Simulation summary

Ag<sub>3</sub>As<sub>11</sub> [Cm] by r2SCAN+rVV10 => dE_g/dP 2.8 meV/GPa, calculated band gap volume deformation potential -0.13 eV, calculated direct-gap volume deformation potential a<sub>V</sub> -0.76 eV, bulk modulus 45.0 GPa
Rb<sub>3</sub>Ce<sub>2</sub>BiSe<sub>6</sub> [C2/m] by r2SCAN+rVV10 => dE_g/dP -15.0 meV/GPa, calculated band gap volume deformation potential 0.56 eV, calculated direct-gap volume deformation potential a<sub>V</sub> 0.54 eV, d ln M/d ln V 0.07, bulk modulus 37.2 GPa
AgAl<sub>5</sub>Te<sub>8</sub> [C2] by r2SCAN+rVV10 => dE_g/dP 26.7 meV/GPa, calculated band gap volume deformation potential -0.94 eV, calculated direct-gap volume deformation potential a<sub>V</sub> -0.94 eV, bulk modulus 35.2 GPa
CoPdF<sub>6</sub> [R-3] by r2SCAN+U => dE_g/dP 6.5 meV/GPa, calculated band gap volume deformation potential -0.26 eV, calculated direct-gap volume deformation potential a<sub>V</sub> 0.10 eV, d ln M/d ln V -0.02, bulk modulus 40.3 GPa
LaEr3S6 [P21/m] by DFT-r2SCAN (remark: 4f levels left out) => dE_g/dP -37.0 meV/GPa, calculated band gap volume deformation potential 2.89 eV, calculated direct-gap volume deformation potential a<sub>V</sub> 2.89 eV, bulk modulus 78.2 GPa
tetragonal inverse spinel Zn<sub>2</sub>GeO<sub>4</sub> by DFT-r2SCAN => dE_g/dP 34.4 meV/GPa, calculated band gap volume deformation potential -6.44 eV, calculated direct-gap volume deformation potential a<sub>V</sub> -6.27 eV, bulk modulus 187 GPa [lab value: Zn2GeO4 (R-3): bulk modulus = 117.8 GPa (powder, 295 K, synchrotron X-ray diffraction in a diamond anvil cell)]
La2Be2O5 [C2/c] by DFT-r2SCAN => dE_g/dP -2.3 meV/GPa, calculated band gap volume deformation potential 0.34 eV, calculated direct-gap volume deformation potential a<sub>V</sub> -1.08 eV, bulk modulus 150 GPa
Bi<sub>4</sub>V<sub>2</sub>O<sub>11</sub> [P1] by r2SCAN+rVV10 => dE_g/dP -56.4 meV/GPa, calculated band gap volume deformation potential 1.75 eV, calculated direct-gap volume deformation potential a<sub>V</sub> 2.44 eV, bulk modulus 31.0 GPa
Bi2Ge3Te6 [R-3m] by r2SCAN+rVV10 => dE_g/dP -159 meV/GPa, calculated band gap volume deformation potential 5.71 eV, calculated direct-gap volume deformation potential a<sub>V</sub> 5.71 eV, bulk modulus 36.0 GPa
GaAlO<sub>3</sub> [Pna2<sub>1</sub>] by DFT-r2SCAN => dE_g/dP 37.9 meV/GPa, calculated band gap volume deformation potential -7.93 eV, calculated direct-gap volume deformation potential a<sub>V</sub> -7.91 eV, bulk modulus 209 GPa
Ba<sub>5</sub>(BO<sub>3</sub>)<sub>3</sub>Cl [C222<sub>1</sub>] by DFT-r2SCAN => dE_g/dP 41.4 meV/GPa, calculated band gap volume deformation potential -2.78 eV, calculated direct-gap volume deformation potential a<sub>V</sub> -3.17 eV, bulk modulus 67.1 GPa
Li2CuSb [F-43m] by DFT-r2SCAN => dE_g/dP 1.9 meV/GPa, calculated band gap volume deformation potential -0.11 eV, calculated direct-gap volume deformation potential a<sub>V</sub> -5.76 eV, bulk modulus 57.3 GPa
CuNiP2O7 [C2] by r2SCAN+U => dE_g/dP -12.1 meV/GPa, calculated band gap volume deformation potential 1.49 eV, calculated direct-gap volume deformation potential a<sub>V</sub> 1.57 eV, d ln M/d ln V 0.07, bulk modulus 123 GPa
ZnScAlS<sub>4</sub> [Imma] by DFT-r2SCAN => dE_g/dP -22.7 meV/GPa, calculated band gap volume deformation potential 1.96 eV, calculated direct-gap volume deformation potential a<sub>V</sub> 1.96 eV, bulk modulus 86.5 GPa
MgAs<sub>4</sub> [P2<sub>1</sub>/c] by DFT-r2SCAN => dE_g/dP -54.2 meV/GPa, calculated band gap volume deformation potential 2.69 eV, calculated direct-gap volume deformation potential a<sub>V</sub> 2.78 eV, bulk modulus 49.6 GPa
ordered In<sub>0.5</sub>Al<sub>0.5</sub>Se [C2/c] by r2SCAN+rVV10 => dE_g/dP -226 meV/GPa, calculated band gap volume deformation potential 4.97 eV, calculated direct-gap volume deformation potential a<sub>V</sub> 7.05 eV, bulk modulus 22.0 GPa
Y<sub>3</sub>O<sub>3</sub>S [R-3] by DFT-r2SCAN => dE_g/dP 25.5 meV/GPa, calculated band gap volume deformation potential -2.86 eV, calculated direct-gap volume deformation potential a<sub>V</sub> -2.51 eV, bulk modulus 112 GPa
Sr<sub>3</sub>InAlO<sub>6</sub> [R-3c] by DFT-r2SCAN => dE_g/dP 46.3 meV/GPa, calculated band gap volume deformation potential -5.66 eV, calculated direct-gap volume deformation potential a<sub>V</sub> -5.05 eV, bulk modulus 122 GPa
Au<sub>3</sub>SbS<sub>3</sub> [R3c] by DFT-r2SCAN => dE_g/dP -149 meV/GPa, calculated band gap volume deformation potential 4.71 eV, calculated direct-gap volume deformation potential a<sub>V</sub> 3.79 eV, bulk modulus 31.5 GPa
AgMg<sub>2</sub>GaS<sub>4</sub> [I-42m] by DFT-r2SCAN => dE_g/dP 62.7 meV/GPa, calculated band gap volume deformation potential -3.96 eV, calculated direct-gap volume deformation potential a<sub>V</sub> -3.88 eV, bulk modulus 63.2 GPa
CsOsC<sub>3</sub>O<sub>3</sub>Cl<sub>3</sub> [P2<sub>1</sub>/c] by DFT-r2SCAN => dE_g/dP -118 meV/GPa, calculated band gap volume deformation potential 0.82 eV, calculated direct-gap volume deformation potential a<sub>V</sub> 0.85 eV, bulk modulus 6.9 GPa
SrHgGeSe<sub>4</sub> [Ama2] by r2SCAN+rVV10 => dE_g/dP -62.5 meV/GPa, calculated band gap volume deformation potential 2.21 eV, calculated direct-gap volume deformation potential a<sub>V</sub> 2.21 eV, bulk modulus 35.4 GPa
Sn<sub>3</sub>F<sub>8</sub> [P2<sub>1</sub>/c] by r2SCAN+rVV10 => dE_g/dP -47.3 meV/GPa, calculated band gap volume deformation potential 1.37 eV, calculated direct-gap volume deformation potential a<sub>V</sub> 1.42 eV, bulk modulus 29.0 GPa
LaScGeO5 [C2/c] by DFT-r2SCAN => dE_g/dP 18.2 meV/GPa, calculated band gap volume deformation potential -2.08 eV, calculated direct-gap volume deformation potential a<sub>V</sub> -2.08 eV, bulk modulus 114 GPa